Computed values

compound & symmetry & system & theory & remark & computed band gap Eg [eV] & observed \\
\hline
BiAlPb2O6 & Fm-3m & - & GGA-PBE & - & 0.00 & - \\
HfGeSiN4 & Cm & - & HSE06@PBE & - & 2.62 & - \\
InB3N2As2 & R3m & constrained to the GaB3N2As2 lattice & GFN1-xTB (tight binding) & - & 0.00 & - \\
KGe3P3 & Pmc2_1 & biaxially strained by +1.2% in the (001) plane & HSE03 & - & 1.39 & - \\
Cd3Se2Te & Immm & - & HSE & - & 0.00 & - \\
Al3GaN4 & Pm-3m & - & LDA (VWN) & - & 1.68 & Al0.75Ga0.25N (alloy, wurtzite, P63mc): band gap = 5.25 eV (film, 300 K, deep-UV photoluminescence) \\
AlGaY2O6 & P-6m2 & constrained to the Sc2GaAlO6 lattice & GW (G0W0@PBEsol) & - & 5.59 & - \\
Ca4RbAsO3 & P-6m2 & +1.6% strain applied along the [0001] axis & HSE06@PBE & - & 1.99 & - \\
TaTi3Si4 & Pmmm & - & GGA-PBE & - & 0.00 & - \\
Sn2Cd2SSe3 & Pm & - & LDA & - & 0.00 & - \\
GaInO3 & R32 & - & PBE0@PBE & - & 3.57 & GaInO3 (β-Ga2O3 type, C2/m): band gap = 3.3 eV (approximate) \\
ordered Cd0.75Hg0.25Se & Cm & - & HSE & - & 0.81 & - \\
PtY & Pnma & constrained to the YNi lattice & r²SCAN & - & 0.00 & - \\
ZrSe2 & - & sheet & PBE0@PBE & - & 1.89 & - \\
BiSbTe3 & - & 2D form & revPBE & - & 0.82 & - \\
AlGaIn2S6 & P-6m2 & - & GGA-PBE & - & 0.16 & - \\
Zr2SeTe3 & P3m1 & on the lattice of Mo2SeTe3 & HSE03 & - & 0.00 & - \\
BiNaS2 & R-3m & biaxially strained by +1.6% in the (0001) plane & PW91 & - & 1.36 & BiNaS2 (alloy, Fm-3m): band gap = 1.4 eV (nanostructure, optical absorption) \\
In3B3N5P & P3m1 & - & rev-vdW-DF2 & - & 0.00 & - \\
CaSn & Cmcm & - & LDA & - & 0.00 & - \\
w-BN & P63mc & - & GLLB-SC & - & 7.72 & BN (phase not stated): band gap = 6.0 eV (indirect) \\
Ge2Sn5C & Pm & - & GGA-PBEsol & - & 0.00 & - \\
AlScIn4N6 & P3m1 & under an applied pressure of 20 GPa & HSE & - & 2.06 & - \\
CsSnIBr2 & P4/mmm & +1% uniaxial strain along [110] & GGA-PBEsol & doubtful: the gap is so narrow that the bands may be crossed or inverted & 0.10 & unstrained CsSnIBr2 (alloy, Pm-3m): band gap = 1.65 eV (optical absorption onset) \\